## H$_{6}$Li$_{2}$O$_{6}$Pt [P-3], -1.5% (0001) biaxial strain
GW (G₀W₀@HSE06) results
computed smallest direct gap: 6.153 eV

## Cd$_{5}$MgTe$_{7}$Zn [Cm], under an applied pressure of 4 GPa
HSE12 results
computed smallest direct gap: 2.383 eV

## ordered Mg$_{0.75}$Zn$_{0.25}$O [P-43m], under an applied pressure of 8 GPa
HSE06 results
computed smallest direct gap: 4.616 eV

## InRbS$_{4}$Y$_{2}$ [P-6m2]
WC results
computed smallest direct gap: 2.295 eV

## HfO$_{6}$SnZn$_{2}$ [R3]
r²SCAN+rVV10 results
computed smallest direct gap: 3.237 eV

## Cd$_{4}$MgSeTe$_{4}$ [R3m]
PBEsol results
computed smallest direct gap: 0.546 eV

## Cd$_{2}$InO$_{6}$Sb [R3]
DSH results
computed smallest direct gap: 3.419 eV

## GeO$_{6}$Se$_{2}$ [P2$_{1}$/c], +0.5% (100) biaxial strain
LDA results
computed smallest direct gap: 4.019 eV
measured: unstrained GeO6Se2 (P21/c): band gap 5.27 eV (powder, optical diffuse reflectance)

## Ag$_{2}$KSbSe$_{4}$ [I-42m], +0.5% (100) biaxial strain
r²SCAN-L results
remark: doubtful: the gap is so narrow that the bands may be crossed or inverted
computed smallest direct gap: 0.688 eV

## AlAs$_{2}$B [Pmm2], +3% (001) biaxial strain
HSE06 results
computed smallest direct gap: 0.800 eV
strain-induced change in total energy: 17.47 meV atom⁻¹
average in-plane stress (tensile positive): 5.031 GPa

## AlAs$_{7}$Ga$_{3}$In$_{3}$ [R3m]
MN12-SX results
computed smallest direct gap: 0.400 eV

## AsGaHRb [P3m1]
evGW@r²SCAN results
computed smallest direct gap: 2.276 eV

## P$_{4}$Pt$_{4}$Zr$_{3}$ [I-42m]
vdW-DF3-opt1 results
computed smallest direct gap: 0.531 eV

## BaCa$_{2}$O$_{6}$Se [R-3], -1% (0001) biaxial strain
r2SCAN results
computed smallest direct gap: 3.650 eV

## C$_{5}$Sb$_{4}$ [R3c]
r²SCAN50 results
computed smallest direct gap: 1.720 eV

## ordered Cd$_{0.2}$Zn$_{0.8}$O [I-4m2]
evGW0@r²SCAN results
computed smallest direct gap: 1.893 eV

## LiVTe2 [P63/mmc], +2% biaxial strain in the (0001) plane
BEEF-vdW results
remark: doubtful: the gap is so narrow that the bands may be crossed or inverted
computed smallest direct gap: 0.399 eV

## Al$_{4}$CN$_{2}$O [I-42m], under an applied pressure of 9 GPa
r2SCAN results
computed smallest direct gap: 3.031 eV

## KCuSe [Cmcm]
HSE06 results
computed smallest direct gap: 3.089 eV

## Cu$_{2}$HgSe$_{4}$Si [I-42m]
HISS+SOC results
computed smallest direct gap: 1.461 eV
hole effective mass (harmonic mean over directions): 0.289 m0

## AsCo$_{2}$S$_{2}$Sb [P2$_{1}$], under uniaxial strain of +3% in the [001] direction, other dimensions fixed
HSE06 results
computed smallest direct gap: 1.778 eV
strain-induced change in total energy: 12.23 meV atom⁻¹
uniaxial stress (tension positive): 8.178 GPa

## ordered GaP$_{0.5}$As$_{0.5}$ [P3m1], applied [11-20]–[1-100] shear of +2.25%
vdW-DF3-opt2 results
computed smallest direct gap: 0.660 eV
measured: GaP0.5As0.5 (alloy, F-43m): smallest direct gap 2.04 eV (polycrystal, 1e+17 carriers per cm³, 300 K, electroreflectance)

## CaNb$_{2}$O$_{6}$ [C2/m], +1% (001) biaxial strain
PBEsol results
computed smallest direct gap: 3.634 eV

## ordered In$_{0.8}$Al$_{0.2}$P [I-4]
evGW0@r²SCAN results
computed smallest direct gap: 1.898 eV
measured: In0.8Al0.2P (P63mc): band gap 1.8 eV (nanostructure, 300 K, broad cathodoluminescence peak assigned to the shell)